First-principles data

- MgSc6C2O6 [No. 225]: r2SCANh calculated VBM–CBM gap 0.57 eV
- Er3Sb5O12 [No. 217]: r²SCAN (remark: 4f levels left out) calculated VBM–CBM gap 3.60 eV
- magnesium sulphide [No. 194]: HSE06 calculated VBM–CBM gap 4.00 eV
- AgVWO6 [P-1]: DD-r2SCANH with spin-orbit coupling calculated VBM–CBM gap 3.00 eV
- Na11CuSi12O12N12 [P1]: HSE06 calculated VBM–CBM gap 4.31 eV
- IrInSn [No. 216]: r2SCAN+rVV10 calculated VBM–CBM gap 0.00 eV
- bismuth trioxide [No. 227]: HSE06 calculated VBM–CBM gap 3.80 eV [experiment: Bi2O3 (monoclinic alpha (JCPDS 71-2274), P21/c): band gap = 2.79 eV (powder, UV-vis diffuse reflectance)]
- Y11W12O45(BO3) [No. 8]: r2SCAN+U calculated VBM–CBM gap 2.08 eV
- Y4Mg3S9 [No. 141]: HSE06 calculated VBM–CBM gap 2.97 eV
- Mg7Be15In2Te24 [No. 1]: DD-RSH-CAM with spin-orbit coupling calculated VBM–CBM gap 1.23 eV
- Cu2SiSe3 [No. 9]: HSE06 calculated VBM–CBM gap 1.42 eV
- Ca7Cd2Se3S6 [No. 164]: an optimally tuned hybrid with spin-orbit coupling calculated VBM–CBM gap 2.34 eV